According to PBEsol, rock-salt magnesium monosulfide (space group Fm-3m) (at 15 gigapascals) (remark: without LO-TO splitting) has a highest phonon wavenumber at q = 0 (without LO–TO splitting) of 343 cm-1. When MgS (Fm-3m) at ambient pressure is measured, the highest zone-centre phonon is 240 cm⁻¹ (infrared spectroscopy). According to PBEsol, hexagonal close-packed lanthanum metal has a (ρλ)_ab of 8.962 10⁻¹⁶ Ω m² and a ρλ along the c-axis of 7.314 10⁻¹⁶ Ω m². At the PW91 level, ScInN2 (space group R3m) shows a theoretical lowest direct band-gap energy E_dir of 1.415 eV. At the PBEsol level, NaInO2 (space group R-3m) (remark: doubtful) shows a harmonic mean of the directional hole effective masses of 1.444 m0. According to PET-OMAD-S (machine-learned potential), coloradoite (mercury(II) telluride) has a VRH shear modulus G of 8.69 GPa, a polycrystalline Young's modulus (Hill) of 24.20 GPa, an elastic modulus C11 of 42.45 GPa, an elastic modulus C12 of 34.89 GPa, an elastic modulus C44 of 15.02 GPa and a Poisson's ratio (Voigt–Reuss–Hill average) of 0.392. In experiments on it, the shear modulus is 14.7 GPa, the Young's modulus is 39.4 GPa (290 K, Hill average from single-crystal stiffnesses), the C11 is 53.86 GPa (single crystal, 290 K, ultrasonic), the C12 is 36.76 GPa (single crystal, 290 K, ultrasonic), the C44 is 20.5 GPa (zincblende, 300 K) and the Poisson's ratio is 0.344 (isotropic average of measured elastic constants). At the HSE06@PBE level, Ga2AlP2Sb (space group I-4m2) shows a theoretical energy gap of 1.20 eV. According to revPBE, Cs2PdC2 (space group P-3m1) has a theoretical lowest direct band-gap energy E_dir of 1.774 eV. According to PBEsol, GaAlSb2 (space group P-4m2) has a lowest optical phonon frequency at Γ (imaginary shown as negative) of 56.61 cm-1, a direction-averaged lattice contribution to the thermal conductivity at room temperature of 32.62 W/mK, a lattice thermal conductivity perpendicular to the c axis at room temperature of 33.52 W/mK, a c-axis lattice thermal conductivity at room temperature of 30.80 W/mK and a mean κ_lat of the monoisotopic crystal at room temperature of 33.33 W/mK. At the GW (G₀W₀@PBE) level, rock-salt NaF (space group Fm-3m) shows a theoretical lowest direct band-gap energy E_dir of 10.64 eV. In experiments on it, the band gap is 11.0 eV. According to PBEsol, zinc monoselenide (ZnSe) (uniaxial strain ε = +2% along [111]) has a VRH shear modulus G of 28.67 GPa, a polycrystalline Young's modulus (Hill) of 74.62 GPa, a total energy per atom referenced to zero strain of 2.364 meV per atom, a Poisson's ratio (Voigt–Reuss–Hill average) of 0.301 and a vL (polycrystal) of 4.355 km s⁻¹. Experimentally, unstrained ZnSe (F-43m) has a shear modulus of 29.1 GPa, a Poisson's ratio of 0.29 and a longitudinal speed of sound of 4.58 km/s. Experimentally, unstrained ZnSe (cubic, F-43m) has a Young's modulus of 67.2 GPa. At the PET-OMAD-S (machine-learned potential) level, full-Heusler LiRhGa2 (remark: without LO-TO splitting) shows a highest phonon wavenumber at q = 0 (without LO–TO splitting) of 387 cm-1. According to r2SCAN, L11 PtCu (at 3 gigapascals) has a cell volume per atom of 13.5 Å3/atom.